First-principles data

With r2SCAN, we obtain for the SrLu₁₁Ir₁₂(120) surface [Cmmm] a surface energy of 1.73 J/m². Calculations on NaTeF₅ [Cm] with r2SCAN yield a mean energy of the longitudinal polar phonons of 42 meV. With r2SCAN+rVV10, we obtain for YGaBr [P-3m1] a net magnetic moment of 0.00 μB per atom. With r2SCAN, we obtain for the TlAlO₂(0001) surface [R32] an ionisation energy by the slab's functional of 5.20 eV and an electron affinity by the slab's functional of 2.23 eV. With r2SCAN, we obtain for TmScPt [I4/mmm] (remark: 4f moments left out; the magnetic order is undecided) a largest atomic moment of 0.12 μB, a magnetisation of 0.09 T, a size of the spin polarisation at Fermi level of 11 % and a lead of parallel spins over the best other order of 2.1 meV per magnetic atom. With r2SCAN, we obtain for H in an interstitial position in TbCoGa₅ [P4/mmm] (remark: 4f moments left out) a binding energy of one added H atom of -0.65 eV, a volume that one added H atom takes up of 3.4 Å³ and a change of the cell's net moment with one H atom added of 0.00 μB. With our DFT code (PBEsol), we obtain for Si: silicon with 2 C, 1 Ge and 1 H added, and 1 Si removed, in charge state −1, structure fd0318 an energy from the start of -1.48 eV. With r2SCAN+rVV10, we obtain for CuGeI₃ [P3m1] a net magnetic moment of 0.00 μB per atom. Calculations on C in an interstitial position in Ni₆Sn₂Si [P6̄2m] with r2SCAN yield a binding energy of one added C atom of -2.32 eV, a volume that one added C atom takes up of 7.3 Å³ and a change of the cell's net moment with one C atom added of 0.00 μB. With PBE, we obtain for Al–0.15 at.% Y alloy (200 nm grain size, Σ5(310) GBs) a segregation energy of -1.41 eV. With our DFT code (r2SCAN), we obtain for GaSb:Be (N_Be = 10^16.2 cm⁻³, T_growth = 700 °C, anion share = 0.6) an acceptor level of 0.00997 eV and a log10 of the solubility per cm³ of 20.46. Calculations on Mg₃Rh [P6₃cm] with r2SCAN yield a net magnetic moment of 0.00 μB per atom. Calculations on the Be-segregated Σ5(310) GB in Rh with VASP (PBEsol) yield a boundary energy of 0.712 J/m², a segregation energy of -1.31 eV per solute, a segregation energy of the least bound solute of -1.31 eV and a boundary expansion of 0.525 Å. Calculations on Pa₂NiIn₄Te₂ [I4/mmm] with r2SCAN yield a net magnetic moment of 0.00 μB per atom. With r2SCAN+rVV10, we obtain for RbBiF₆ [R3̄] a formation energy of -2.44 eV per atom. Calculations on HfTa [Cmme] with r2SCAN+rVV10 yield a formation energy of 0.15 eV per atom. With PBEsol barriers and modes in the five-frequency model, we obtain for an isolated Ta atom in bulk Cu subjected to −0.8 GPa at 550 °C (remark: positive pressure is hydrostatic tension) a log10 of the solute's D in cm²/s of -14.26. Calculations on ThOSe [P4/nmm] with r2SCAN yield a volume of 19.2 Å³ per atom. In the lab, it shows a volume of 19.10 Å³/atom (diffraction). With HSE06, we obtain for cubic CsSrBr₃ a calculated band gap of 5.44 eV. Calculations on BiIn11Ge12O42 [P-3m1] with r2SCAN yield a formation energy of -1.82 eV per atom. Calculations on ZrSn3O8 [P2] with an optimally tuned hybrid (PBE-based, with a spin-orbit correction) yield a calculated excess of the least direct gap over the band gap, by the optimally tuned hybrid of 0.05 eV. With r2SCAN, we obtain for NaB2AsO6 [R-3] a density of 3.68 g/cm³, an energy above competing phases of 28 meV/atom and a cohesive energy of 5.42 eV/atom. Calculations on Ca2HfSe4 [Fd-3m] with r2SCAN yield a formation energy of -1.83 eV per atom. Calculations on ScRe [Pm3̄m] with PBE yield a density of 11.14 g/cm³, a cohesive energy of 5.77 eV/atom and a states at Fermi level of 1.64 per eV per atom. With r2SCAN, we obtain for the ThTl₃(111) surface [Pm3̄m] a surface energy of 0.71 J/m². Calculations on the La₃Th₂C₃(0001) surface [R3̄m] with r2SCAN+rVV10 yield a surface energy of 0.57 J/m². Calculations on ZnTe doped to 10^17.5 cm⁻³ with phosphorus and grown at 320 °C in 10^0 bar of hydrogen with the anion chemical potential a fraction 0 of the way from the anion-poor to the anion-rich limit with VASP (PBEsol) yield a log10 of the holes per cm³ of 17.42, a log10 of the solubility per cm³ of 19.14 and a supersaturation of -0.395 eV. With r2SCAN+rVV10, we obtain for the (100) surface of LiLu2Ru [Fm-3m] (another cut) a surface energy of 1.63 J/m². Calculations on the (110) surface of La3Sb [Pm-3m] with PBE yield a work function of 2.69 eV. With r2SCAN+rVV10, we obtain for the BaInGeH(101̄4) surface [R3̄m] a surface energy of 0.50 J/m². Calculations on PbCdTeO₆ [P3̄1c] with HSE06 yield a calculated least direct gap of 0.69 eV. With r2SCAN+rVV10, we obtain for LiBiF6 [R-3] a density-of-states mass of the electrons of 1.23 mₑ, an electron mass in the lightest direction of 1.20 mₑ, an electron mass in the heaviest direction of 1.34 mₑ, an electrons' distance to the next band at their edge of 5.00 eV, a density-of-states mass of the holes of 30.91 mₑ and a hole mass in the lightest direction of 7.70 mₑ.